DFT results

Q: What does r2SCAN give for W4Ni3 intermetallic (space group P6/mmm)?
A: The volume per atom is 13.4 Å³/atom.

Q: What does r2SCAN give for In5Al2AsSb6 (space group R3m)?
A: The lowest zone-centre optic mode frequency (negative when imaginary) is 22.72 cm-1.

Measurements on GaPO4 (P3121) find a volume of 12.60 Å³/atom (173 K, diffraction).
Q: What does PET-OMAD-S (machine-learned potential) give for ideal β-cristobalite GaPO4?
A: The volume per atom is 18.9 Å³/atom.

Task: estimate the r2SCAN result for Sc2InN3 (scandium indium nitride) (space group Immm) (+0.8% isotropic strain within the (010) plane).
Answer: theoretical minimum direct energy gap 2.015 eV